First-principles data

Formula, Symmetry, Theory, Volume per atom [Å³/atom], lab value
Pb3WO6, R3, PBE, 16.9, -
BaNaBO3, C2/m, PBE0, 13.6, volume 13.51 Å³/atom (diffraction)
Co3La2, Cmce, PBE, 19.3, volume 19.59 Å³/atom (diffraction)
rucklidgeite (Bi2PbTe4), -, rev-vdW-DF2, 34.5, -